DFT results

MS2 run on ordered PbS0.5Se0.5 (11-20) surface (space group R-3m), 8.6 Å thick film finished: calculated energy band gap = 1.37 eV [expt.: bulk PbS0.5Se0.5 (alloy, Fm-3m): band gap 0.33 eV (300 K)]
hybrid DFT (HSE06) run on Sn2GeSi3C6 (space group P-62m) finished: calculated energy band gap = 1.56 eV
DFT (PBEsol) run on ordered W0.5Mo0.5Te2 (space group C2/m) finished: calculated energy band gap = 0.77 eV
HSE06@PBE run on GaAl2N3 (space group Cmc21), (100) surface, 14.1 Å film finished: calculated energy band gap = 4.08 eV [expt.: GaAl2N3 (alloy, P63mc): band gap 4.87 eV (film, optical transmittance and reflectance)]
rSCAN run on Ta3Nb3AsP5 (space group Cm) finished: calculated energy band gap = 0.00 eV
LAK run on KO3Cl phase II (11-20) surface (space group R3m), 11.4 Å thick film finished: calculated energy band gap = 5.95 eV [expt.: bulk KO3Cl (P21/m): band gap 8.0 eV (reflection and photoemission yield spectra)]
HSE06@PBE run on ordered Ga0.5Al0.5N, (11-20)-cut slab, approximately 8 Å thick, with In on the outermost Al sites finished: calculated energy band gap = 2.52 eV
DFT (PBEsol) run on α-CeIr2Si2 (100) surface, 6.1 Å thick film finished: calculated energy band gap = 0.00 eV [expt.: bulk CeIr2Si2 (phase not stated): band gap 0 eV (a metal, no gap)]
HSE06@PBE run on BiSbSe2Te (space group R3m), isolated sheet, 1L finished: calculated energy band gap = 1.39 eV [expt.: bulk BiSbSe2Te (phase not stated): band gap 0.3 eV (single crystal, approximate, bulk gap of topological insulator)]
DFT (PBE) run on ordered Sn0.5Si0.5O2 (space group Cmmm) finished: calculated energy band gap = 1.84 eV
DFT-LDA run on ordered In0.2Ga0.8As (space group R3m) finished: calculated energy band gap = 0.00 eV [expt.: In0.2Ga0.8As (alloy, F-43m): band gap 1.13 eV (film, 300 K, direct, epitaxial single crystal on (100) GaAs, n = 1e17 to 1e18 cm-3, electroreflectance)]
DFT-LDA run on Li2ScBiS4 (space group C2/m), (010) surface, 5.7 Å film finished: calculated energy band gap = 0.60 eV
DFT-LDA run on matlockite-type SrFI finished: calculated energy band gap = 4.06 eV
vdW-DF2 run on AlBP2 (space group Cm) finished: calculated energy band gap = 1.72 eV
DFT (PBEsol) run on Sn2SiGe3 (space group P3m1), (11-20) surface, 4.2 Å film, hydrogen-capped finished: calculated energy band gap = 1.74 eV
DFT-LDA run on orthorhombic GeS (space group Pnma), sheet, 3 layers finished: calculated energy band gap = 1.25 eV [expt.: GeS (Pnma): band gap 1.6 eV (nanostructure, 60 layers, absorption edge)]
HSE06@PBE run on Be2Zn4S3Se3 (space group Cm) finished: calculated energy band gap = 3.33 eV
revPBE run on K2MoCl6 (space group Fm-3m), (111) surface, 22.5 Å film finished: calculated energy band gap = 0.00 eV
DFT (PBE) run on HgZrS3 (space group R-3c) finished: calculated energy band gap = 0.75 eV
DFT (PBEsol) run on ScInO3 (space group R3c), (11-20) surface, 5.4 Å film finished: calculated energy band gap = 2.04 eV
PBE+D3 run on CdInGaSe4 (space group I-4) finished: calculated energy band gap = 1.10 eV
DFT (PBE) run on Pd4S (100) surface (space group P-421c), 5.2 Å thick film finished: calculated energy band gap = 0.00 eV
hybrid DFT (HSE06) run on SnSeS (space group P2/m) finished: calculated energy band gap = 1.49 eV [expt.: SnSeS (alloy, P-3m1): band gap 1.59 eV (nanostructure, diffuse reflectance)]
PW91 run on In4AlGaPAs5 (space group Cm) finished: calculated energy band gap = 0.15 eV